First-principles data

* O3PTl (space group P21/c): HSE06 lattice constant a 6.486 Å, lattice constant b 4.335 Å, unit-cell parameter c 13.39 Å; vs experimental value: a = 6.304 Å (single crystal, 296 K, single-crystal X-ray diffraction, on the paper's own axes)
* Fe3IrSc2 (space group R-3m): PBEsol lattice constant a 4.844 Å, unit-cell parameter c 12.57 Å
* orthorhombic perovskite BaO3Ti, substitutional Ca impurity at the Ba site, 1/8 substitution: r2SCAN lattice constant a 3.949 Å, lattice constant b 5.681 Å, unit-cell parameter c 5.723 Å, average bond length at the dopant site (12 nearest neighbors) 2.803 Å, volumetric strain based on volume per atom -1.416 %
* Pt2Si2Th (space group Fmmm): PBEsol lattice constant a 5.940 Å, lattice constant b 5.958 Å, unit-cell parameter c 9.939 Å, D_calc 12.81 g/cm3, average nearest-neighbor distance ⟨d_NN⟩ 2.575 Å, average distance from Th to its 16 nearest neighbors 3.228 Å
* omega-Ti, substitutional Ge atom (14-fold site), 1/36 substitution: r2SCAN lattice constant a 4.561 Å, unit-cell parameter c 2.805 Å, average bond length at the dopant site (14 nearest neighbors) 2.949 Å, volumetric strain based on volume per atom -0.957 %
* stannite-type Cu2SiTe4Zn, substitutional In impurity at the Si site, 1/4 substitution: r2SCAN lattice constant a 5.996 Å, unit-cell parameter c 12.04 Å, average bond length at the dopant site (4 nearest neighbors) 2.771 Å, volumetric strain based on volume per atom 1.706 %
* rock-salt InP (space group Fm-3m), Ti substituting for In, 1 in 16: r2SCAN lattice constant a 5.475 Å, average bond length at the dopant site (6 nearest neighbors) 2.597 Å, volumetric strain based on volume per atom -0.917 %
* Br3CsMn (space group P63/mmc): HSE06 (remark: not the ground state) lattice constant a 7.777 Å, unit-cell parameter c 6.606 Å, D_calc 4.103 g/cm3, average nearest-neighbor distance ⟨d_NN⟩ 2.938 Å, minimum distance between any two atoms 2.699 Å; vs experimental value: a = 7.618, c = 6.519 Å (powder X-ray diffraction), density = 4.34 g/cm³ (CsNiCl3 type, X-ray density)
* Cd5MgTe6 (space group R3), substitutional In impurity at the Cd site (site 1 of 3), 1/10 substitution: r2SCAN lattice constant a 8.049 Å, unit-cell parameter c 22.81 Å, average bond length at the dopant site (4 nearest neighbors) 2.975 Å, volumetric strain based on volume per atom 1.482 %
* N2W (space group Fd-3m), substitutional P impurity at the N site, 1/16 substitution: r2SCAN lattice constant a 8.617 Å, average bond length at the dopant site (2 nearest neighbors) 2.234 Å, volumetric strain based on volume per atom 3.955 %
* Ca2NSbSr (space group P4/mmm): r2SCAN lattice constant a 4.885 Å, unit-cell parameter c 5.142 Å, D_calc 4.108 g/cm3, average nearest-neighbor distance ⟨d_NN⟩ 2.670 Å, average distance from Ca to its 2 nearest neighbors 2.442 Å
* HgS2SeZn2 (space group R3m): r2SCAN lattice constant a 3.953 Å, unit-cell parameter c 29.98 Å
* pyrite-type O2Pb (space group Pa-3), substitutional Ga impurity at the Pb site, 1/8 substitution: r2SCAN lattice constant a 5.307 Å, average bond length at the dopant site (6 nearest neighbors) 2.040 Å, volumetric strain based on volume per atom -3.280 %
* Pt3S5Se5Zr2 (space group P3m1), substitutional As impurity at the Se site (site 5 of 5), 1/15 substitution: r2SCAN+D3(BJ) lattice constant a 3.671 Å, unit-cell parameter c 27.36 Å, average bond length at the dopant site (3 nearest neighbors) 2.674 Å, volumetric strain based on volume per atom -1.850 %
* CaIn2Pd4Y (space group P-6m2), substitutional Ba impurity at the Ca site, 1/4 substitution: r2SCAN lattice constant a 4.593 Å, unit-cell parameter c 9.216 Å, average bond length at the dopant site (8 nearest neighbors) 3.184 Å, volumetric strain based on volume per atom 2.933 %
* AsIn3P2 (space group I-4m2): r2SCAN lattice constant a 4.224 Å, unit-cell parameter c 17.92 Å, D_calc 5.001 g/cm3, average nearest-neighbor distance ⟨d_NN⟩ 2.577 Å, average distance from As to its 4 nearest neighbors 2.624 Å